We ran DFT-PBE on a (100) slab of Ge1 Hf1 O4 in Cmmm (12.9 Å slab) and found that its IP is 7.87 eV.

We ran HSE03 on a two-dimensional structure of Bi2 S3 in R3̄m (2-layer slab) and found that its IP is 6.38 eV.

We ran DFT-r2SCAN on a two-dimensional structure of Se1 Te1 W1 in P3̄m1 (3-layer slab) (remark: doubtful) and found that its IP is 4.27 eV.

We ran HSE06@PBE on a two-dimensional structure of Sb2 Se3 in Pnma (1 layer thick) and found that its IP is 5.45 eV. Experimentally, Sb2 Se3 (orthorhombic, Pbnm setting, Pnma) has an ionisation energy of 5.13 eV ((100) face, XPS valence band edge and secondary electron cut-off).

When a two-dimensional structure of Bi1 La1 O1 S2 is calculated with PBEsol+D3(BJ), the IP is 5.32 eV.

When a (110) slab of rutile ZnF₂ in P4₂/mnm (6.7 Å slab) is calculated with WC, the IP is 8.64 eV.

When a (001) slab of α-cristobalite SiO₂ in P4₃2₁2 (8.8 Å slab) is calculated with DFT-r2SCAN, the IP is 8.44 eV. Experiment gives SiO2 (amorphous) an ionisation energy of 9.4 eV.

When a (101̄0) slab of wurtzite InN in P6₃mc (12.3 Å slab) is calculated with DFT-HSE06, the IP is 5.69 eV.